Simulation summary

At the GGA-PBE level, ordered CdS0.5Te0.5 in P-4m2, tetragonal shows a mean atomic volume of 31.0 Å^3/atom.

At the r²SCAN level, ordered Mg0.25Zn0.75O in P4/mmm, tetragonal shows a mean atomic volume of 9.6 Å^3/atom.

According to SevenNet-0+D3(BJ) (machine-learned potential), In5BN4P2 in P3m1, trigonal (ε_biax = +2% in the (0001) plane) has a mean atomic volume of 16.9 Å^3/atom.

According to rigid-ion Morse (force field), calcium stannate in R3m, rhombohedral has a mean atomic volume of 13.0 Å^3/atom. Experiment gives CaSnO3 (Pm-3m) a volume of 10.97 Å³/atom (diffraction).

According to DFT-LDA, C in Fd-3m (at 1.5 GPa) has a mean atomic volume of 5.5 Å^3/atom. Experiment gives C (Fd-3m) at ambient pressure a volume of 5.67 Å³/atom (323 K, diffraction).

At the PET-OMat-S (machine-learned potential) level, WCrO4 in Immm, orthorhombic (remark: doubtful: it relaxed to a cell whose proportions differ from the given one's by over 8%) shows a mean atomic volume of 11.3 Å^3/atom.

According to PBE+U, CsZnMnF6 in Imma, orthorhombic has a mean atomic volume of 16.6 Å^3/atom.

According to MACE-MPA-0 (machine-learned potential), Mg2Ni3P in R-3m (+1.5% uniaxial strain along [0001]) has a mean atomic volume of 13.0 Å^3/atom.